DFT results

B3 BeS, uniaxial [110] strain of +2%, laterally clamped | r²SCAN | strain energy per atom: 3.353 meV atom⁻¹ | axial stress under uniaxial loading (tensile positive): 3.778 GPa
CsCl-type RuSi (space group #221), [111] axis strained uniaxially by -3.6% | HSE06 (remark: without LO-TO splitting) | highest phonon wavenumber at q = 0 (without LO–TO splitting): 329 cm⁻¹
vulcanite CuTe (space group Pmmn), +4.5% biaxial strain in the (001) plane | HSE06+D3(BJ) | density of electronic states g(E) within roughly 0.2 eV on either side of the Fermi level: 0.373 states/eV per atom | average Fermi velocity: 6.796 10⁵ m/s | mean in-plane stress (negative in compression): 4.158 GPa
LuPd2Sn (space group #225), [001]–[110] shear strain: +1.5% | MACE-MPA-0 (machine-learned potential) (remark: without LO-TO splitting) | highest phonon wavenumber at q = 0 (without LO–TO splitting): 139 cm⁻¹
Hf5ZrC (space group Cm) | GGA-PBEsol | enthalpy of formation: -0.2 eV per atom
K2GaBiO4 (space group #10) | r²SCAN (remark: doubtful: two programs disagree under PBEsol) | lowest zone-center optical phonon frequency (negative if imaginary): -94.26 cm⁻¹
NiPt3 (space group #221), lattice parameters set to TaPt3 values | r²SCAN | net spin moment: 0.5 Bohr magnetons per atom
TiVTa2O8 (space group #44) | r²SCAN | average distance from V to its 6 nearest neighbors: 2.052 Å
Bi2Te2Se (space group #8) | rVV10 | enthalpy of formation: -0.3 eV per atom; vs experimental value: Bi2Te2Se (R-3m): formation enthalpy -101.6 kJ/mol (powder, 298 K, EMF of concentration cells)
CdCN2 (space group #166), +1% (0001) biaxial strain | r2SCAN+D3(BJ)-ATM | strain energy per atom: 1.098 meV atom⁻¹ | mean in-plane stress (negative in compression): 1.326 GPa
Ca4Ag3AuAs4 (space group #44), lattice parameters set to Ca4Ag3AuP4 values | r²SCAN | density of electronic states g(E) within roughly 0.4 eV on either side of the Fermi level: 0.128 states/eV per atom
SrNiF6 (space group #166), -3% (11-20) biaxial strain | r²SCAN | lattice parameter a: 7.000 Å | unit-cell edge length c: 6.427 Å | mass per unit volume: 4.622 g/cm³ | average nearest-neighbour interatomic distance: 1.864 Å | shortest Ni–neighbor distance in the first coordination shell: 1.764 Å | maximum first-shell bond length around nickel: 1.768 Å; vs experimental value: unstrained SrNiF6 (R-3m): a = 7.074, c = 6.656 Å (diffraction)
Na2HfI6 (space group #148) | r2SCAN+D3(BJ) | lattice parameter a: 7.610 Å | unit-cell edge length c: 20.31 Å | mass per unit volume: 4.822 g/cm³ | average nearest-neighbour interatomic distance: 2.924 Å
CdPb3TeSSe2 (space group #38) | SevenNet-0 (machine-learned potential) | lowest zone-center optical phonon frequency (negative if imaginary): -36.37 cm⁻¹
TlPd5As (space group #123) | r²SCAN (remark: without LO-TO splitting) | highest phonon wavenumber at q = 0 (without LO–TO splitting): 226 cm⁻¹
Sc2TiB6 (space group #191) | GGA-PBEsol | elastic modulus C33: 407.8 GPa | elastic modulus C44: 223.6 GPa | Hill-averaged Poisson ratio: 0.115 | polycrystalline P-wave velocity: 11.40 km s⁻¹ | shear sound speed (polycrystalline): 7.521 km s⁻¹ | Debye characteristic temperature from elastic data: 1165 K
CaCd3F8 (space group #221) | r²SCAN | shear sound speed (polycrystalline): 2.587 km s⁻¹ | Debye characteristic temperature from elastic data: 365.9 K
MgY2O4 (space group #64) | SevenNet-0 (machine-learned potential) | V/N: 13 Å³ per atom
Sn3Si5GeC3 (space group Cm), -3% biaxial strain in the (001) plane | GGA-PBEsol | V/N: 17 Å³ per atom
Ba2LuAuO6 (space group #225) | GGA-PBEsol | V/N: 14 Å³ per atom
NaTlFe2S4 (space group #8) | MS0 (remark: not the ground state; doubtful) | enthalpy of formation: -0.4 eV per atom
RuNO2F6 (space group #65), at p = 3 GPa | HSE06+D3(BJ) | net spin moment: 0.3 Bohr magnetons per atom
Co2Ni3Ag (space group #123) | r²SCAN (remark: without LO-TO splitting) | highest phonon wavenumber at q = 0 (without LO–TO splitting): 272 cm⁻¹
BaPt2In2 (space group #139), at p = 3 GPa | HSE06 | V/N: 24 Å³ per atom